Calculated properties

Calculations on rock-salt GeC (Fm-3m) (-1.5% biaxial strain in the (001) plane) with DFT-PBEsol yield a lowest zone-center optical phonon frequency (negative if imaginary) of -113.6 cm⁻¹.
Calculations on TaMo3 (P4/mmm, #123) (on the lattice of WMo3) with DFT-r2SCAN yield a mean density of states in a window of roughly ±0.2 eV centred on EF of 0.441 states/eV per atom.
Calculations on Pb3SeTe2 (P-6m2, #187) with PET-OMat-S (machine-learned potential) yield a formation energy per atom of -0.42 eV atom⁻¹.
Calculations on CuAlCl4 (P-42c) (+0.5% uniaxial strain along [001]) with DFT-PBEsol yield a mean lateral strain ε_lat of -0.254 %.
With SevenNet-0 (machine-learned potential), we obtain for epsilon-FeSi (P213) (+1.6% uniaxial strain along [111]) a lowest zone-center optical phonon frequency (negative if imaginary) of 113.2 cm⁻¹.
With r2SCAN+rVV10, we obtain for WSSe (P-3m1, #164) an atomic volume of 19.3 A^3/atom.
As measured, ZrGeO4 (I41/a) has a highest zone-centre phonon of 802 cm⁻¹ (powder, Raman spectroscopy). Calculations on ZrGeO4 (zirconium orthogermanate) (P2_1/c, #14) with MACE-MPA-0 (machine-learned potential) (remark: without LO-TO splitting) yield a highest optical phonon frequency at Γ of 733 cm⁻¹.
With GFN1-xTB (tight binding), we obtain for ordered GaAs0.75Sb0.25 (R3m, #160) (-0.8% biaxial strain in the (0001) plane) an atomic volume of 25.0 A^3/atom.